Sb6STe8, 2D form | AM05 | electron affinity χ 4.33 eV
In2GaAl2P5 [R3m], -0.5% biaxial strain in the (10-10) plane | GGA-PBE | computed E_gap 1.23 eV
AuSbPBr [P3m1], at 1 GPa | PBE+D3(BJ) | cell volume per atom 24.8 Å³/atom
CoMnBaAs2 [I-4m2] | LDA (remark: doubtful) | formation enthalpy -0.65 eV atom⁻¹
YCo4Si [P-6m2] | r²SCAN | N(E) within ~0.2 eV of E_F 0.723 states/eV per atom | spin polarization P close to the Fermi level -41.88 % | maximum local spin moment 1.841 Bohr magnetons [experimental value: YCo4Si (hexagonal CaCu5-type, P6/mmm): ordered moment = 0.56 μB (for Co, 5 K, powder neutron diffraction)]
GaP [P-6m2] | GGA-PBEsol | N(E) within ~0.2 eV of E_F 0.401 states/eV per atom | average electron speed at the Fermi level 10.62 10⁵ m/s | arithmetic mean of the Voigt and Reuss shear moduli 30.42 GPa | Hill-averaged Young's modulus 81.56 GPa | energy relative to zinc blende 481.5 meV per atom | Poisson's ratio (Voigt–Reuss–Hill average) 0.341 [experimental value: GaP (F-43m): shear modulus = 56.5 GPa, Young's modulus = 142 GPa, Poisson's ratio = 0.31 (single crystal)]
VSi2 [I4/mmm] | optB88-vdW | N(E) within ~0.2 eV of E_F 0.424 states/eV per atom | average electron speed at the Fermi level 4.895 10⁵ m/s
HfSiO4 [Cmmm], (100) plane strained biaxially by +2.4% | GGA-PBE | computed E_gap 1.91 eV [experimental value: unstrained HfSiO4 (amorphous): band gap = 6.0 eV]